First-principles data

Cs4HgCdAsP (space group #160)
functional: DFT (r2SCAN)
density ρ: 4.71 g cm⁻³
energy above the lowest-energy combination of other phases: 40 meV/atom
cohesive energy per atom: 1.76 eV per atom

YSi5 (space group #10)
functional: DFT (r2SCAN)
density ρ: 3.10 g cm⁻³
energy above the lowest-energy combination of other phases: 46 meV/atom
cohesive energy per atom: 4.85 eV per atom
D(EF): 0.16 per eV per atom

LiSi3BO8 (space group P1), gap: HSE06, wavelength: 589, thickness: 500
functional: r2SCAN with independent particles and HSE06's gap
polarization anisotropy of the absorption onset: 0.33 eV
abs. coeff. (589 nm): 0.00 per μm
theoretical maximum solar cell efficiency for a film 500 nm thick: 0.0 %
high-frequency dielectric constant ε∞ in the independent-particle approximation: 2.38
reciprocal dispersive power: 91.9

Sm2SiO5 (space group P21/c)
functional: r2SCANh
formation energy per atom: -3.64 eV per atom

Ag2CdGeO4 (space group #12)
functional: DFT (r2SCAN)
net magnetization: 0.00 μB/atom

In2O3 (space group P21/c)
functional: DFT (r2SCAN)
formation energy per atom: -1.79 eV per atom
experiment: In2O3 (Ia-3): formation enthalpy = -925.8 kJ/mol (298 K, Kubaschewski thermochemical tables)

SrZnTe2 (space group #14)
functional: DFT (r2SCAN)
net magnetization: 0.00 μB/atom

Ca2Cu5N3 (space group #65)
functional: DFT (r2SCAN)
net magnetization: 0.00 μB/atom